ordered KI0.25Cl0.75 in Pm-3m / PBE0@PBE / calculated largest E_g near the Fermi energy 6.447 eV / calculated highest occupied to lowest unoccupied eigenvalue gap 6.447 eV
ordered GaP0.5As0.5 in F-43m / revPBE / calculated largest E_g near the Fermi energy 1.151 eV / calculated highest occupied to lowest unoccupied eigenvalue gap 1.151 eV; vs experiment: GaP0.5As0.5 (alloy, F-43m): band gap = 2.0 eV (300 K)
ordered ZnTe0.5Se0.5 in P-4m2 / PBE+D3(BJ) / calculated largest E_g near the Fermi energy 1.025 eV / calculated highest occupied to lowest unoccupied eigenvalue gap 1.025 eV; vs experiment: ZnTe0.5Se0.5 (alloy, F-43m): band gap = 2.3 eV
In3Ga3PAs5 in Pmm2, neutral missing In atom (next to 2 As and 2 P), periodic cell with 24 atoms / r2SCAN / calculated largest E_g near the Fermi energy 0.279 eV / calculated highest occupied to lowest unoccupied eigenvalue gap 0.000 eV
LiYS2 in R-3m / r2SCAN / calculated largest E_g near the Fermi energy 2.367 eV / calculated highest occupied to lowest unoccupied eigenvalue gap 2.367 eV
BiSbSTe2 in P1 / PBE+D3(BJ) / calculated largest E_g near the Fermi energy 0.297 eV / calculated highest occupied to lowest unoccupied eigenvalue gap 0.297 eV
InGa2AlO6 in R3, Zn substituting for In, 1 in 4 / PBE / calculated largest E_g near the Fermi energy 2.415 eV / calculated highest occupied to lowest unoccupied eigenvalue gap 0.000 eV
MgZnSnO4 in Imma / PBEsol / calculated largest E_g near the Fermi energy 0.866 eV / calculated highest occupied to lowest unoccupied eigenvalue gap 0.866 eV
antifluorite Rb2Te in Fm-3m, neutral missing Te atom, periodic cell with 24 atoms / PBE+D3(BJ) / calculated largest E_g near the Fermi energy 1.330 eV / calculated highest occupied to lowest unoccupied eigenvalue gap 0.556 eV; vs experiment: undoped Rb2Te (phase not stated): band gap = 3.3 eV
PtPdSe2S2 in P21/c, neutral antisite Pt on the Pd sublattice, periodic cell with 24 atoms / SCAN (remark: doubtful: the k-points may have missed a band edge, or a crossing of bands) / calculated largest E_g near the Fermi energy 0.674 eV / calculated highest occupied to lowest unoccupied eigenvalue gap 0.674 eV
Cd2HgSeTe2 in P3m1 / HSE06 / calculated largest E_g near the Fermi energy 0.558 eV / calculated highest occupied to lowest unoccupied eigenvalue gap 0.558 eV
YScAl2N4 in P2/m / HSE06 / calculated largest E_g near the Fermi energy 1.724 eV / calculated highest occupied to lowest unoccupied eigenvalue gap 1.724 eV
SnPbGe2Se4 in Pm / optB86b-vdW / calculated largest E_g near the Fermi energy 0.653 eV / calculated highest occupied to lowest unoccupied eigenvalue gap 0.653 eV
ordered Sn0.125Si0.375Ge0.5 in P1 / PBE0 / calculated largest E_g near the Fermi energy 1.434 eV / calculated highest occupied to lowest unoccupied eigenvalue gap 1.434 eV
benitoite (BaTiSi3O9) / PBEsol / calculated largest E_g near the Fermi energy 3.070 eV / calculated highest occupied to lowest unoccupied eigenvalue gap 3.070 eV
GaB3P4 in P-43m, neutral missing P atom, periodic cell with 32 atoms / PBEsol0 / calculated largest E_g near the Fermi energy 0.385 eV / calculated highest occupied to lowest unoccupied eigenvalue gap 0.000 eV / M_tot per cell 1 Bohr magnetons / highest spin magnetic moment among all atomic sites 0.118 Bohr magnetons
ordered PbHf0.5Ti0.5O3 in I4mm, In-for-Pb substitution, substitution level 1/8 / HSE06 (remark: doubtful) / calculated largest E_g near the Fermi energy 1.343 eV
2H-WS2 in P63/mmc, F-for-S substitution, +2.4% biaxial strain in the (0001) plane, 1/16 doping / HSE06 (remark: doubtful: the moment doesn't fit the electron count, so bands are partly filled on this k-mesh) / calculated largest E_g near the Fermi energy 0.452 eV / calculated highest occupied to lowest unoccupied eigenvalue gap 0.000 eV / M_tot per cell 0.500 Bohr magnetons / highest spin magnetic moment among all atomic sites 0.147 Bohr magnetons; vs experiment: undoped WS2 (2H, P63/mmc): band gap = 1.35 eV
Cr2O3 in R-3c / HSE06 / calculated largest E_g near the Fermi energy 4.497 eV / calculated highest occupied to lowest unoccupied eigenvalue gap 4.497 eV / highest spin magnetic moment among all atomic sites 2.371 Bohr magnetons; vs experiment: band gap = 3.35 eV, ordered moment = 2.76 μB (corundum, for Cr, extrapolated to 0 K)
Al2CS in R3m, N-for-C substitution, 1 in every 7, with -3.6% equibiaxial strain parallel to (0001) in the ordered crystal's frame / PBEsol+D3 / calculated largest E_g near the Fermi energy 0.762 eV / calculated highest occupied to lowest unoccupied eigenvalue gap 0.000 eV
LiCl in R-3m, Cd-for-Li substitution, +1% biaxial strain in the (111) plane, 1/16 doping / PBEsol / calculated largest E_g near the Fermi energy 3.813 eV / calculated highest occupied to lowest unoccupied eigenvalue gap 0.021 eV; vs experiment: undoped LiCl (phase not stated): band gap = 9.4 eV (minimum gap)
ordered InSe0.5S0.5 in P-6m2 / PBE+D3(BJ) / calculated largest E_g near the Fermi energy 0.464 eV / calculated highest occupied to lowest unoccupied eigenvalue gap 0.464 eV
AlIn3Se4, sheet / HSE06 / calculated largest E_g near the Fermi energy 2.419 eV / calculated highest occupied to lowest unoccupied eigenvalue gap 2.419 eV
ordered Mg0.2Zn0.8Te in Cm / r2SCAN+D3(BJ) / calculated largest E_g near the Fermi energy 1.827 eV / calculated highest occupied to lowest unoccupied eigenvalue gap 1.827 eV